DFT results

At the DFT-PBEsol level, YSc₂N₃ [#164] (uniaxial strain ∥ [0001]: +1%) shows a volume of 12.2 Å³/atom.
At the PBEsol+D3 level, Mg₂SeTe [#31] shows a mean electron mass of 0.18 m_e.
At the PET-OMAD-S (machine-learned potential) level, MgZrH₆ [#166] shows an energy of formation of -0.28 eV/atom.
At the DFT-PBE level, ZnCd3O4 [P-43m] (-1% biaxial strain in the (111) plane) shows an energy relative to the unstrained cell of 1.589 meV/atom.
At the Stillinger-Weber (force field) level, Cd₄HgTe₅ [#160] shows a volume of 33.9 Å³/atom.
At the DFT-r2SCAN level, Hf₂Ta₃NbC₆ [#6] (-3% (001) biaxial strain) shows a volume of 11.1 Å³/atom.
According to LAK, VCoSi [#62] (remark: doubtful: the average over energy may be far from the value at the Fermi level itself, and can even change the other way) has a density of states within about 0.4 eV of the Fermi level of 0.566 states/eV per atom.
According to DFT-r2SCAN, SrCaTi₂O₆ [#225] (remark: doubtful: it includes the strain energy of another functional's geometry) has an energy of formation of -3.46 eV/atom.
At the DFT-PBE level, fcc Al (uniaxial strain ∥ [111]: -2%) shows a volume of 16.4 Å³/atom. As measured, unstrained Al (Fm-3m) has a volume of 16.60 Å³/atom (diffraction).
According to PET-OMat-S (machine-learned potential), IrRu₃Si₄ [#6] has a bulk modulus of 219 GPa.
At the DFT-PBEsol level, B2 MnPd [#221] (uniaxial strain ∥ [001]: +2%) shows a net moment of 0.00 μB/atom.
At the DFT-r2SCAN level, NaLaAsI [#123] shows a volume of 31.4 Å³/atom.
According to MACE-MPA-0 (machine-learned potential), Cd₄SSeTe₂ [#6] has a bulk modulus of 38 GPa.
According to Stillinger-Weber (force field), CdHgSSe [#156] (remark: without LO-TO splitting) has a top optical phonon of 345 cm-1.
According to PET-OMat-S (machine-learned potential), MoGeSi [I4mm] has a bulk modulus of 175 GPa.
According to RPBE, Ag5NiSn2 [Pmm2] (+0.8% uniaxial strain along [001]) has a density of states within about 0.2 eV of the Fermi level of 0.390 states/eV per atom, an energy relative to the unstrained cell of 0.285 meV/atom and a uniaxial stress, positive in tension of 0.445 GPa.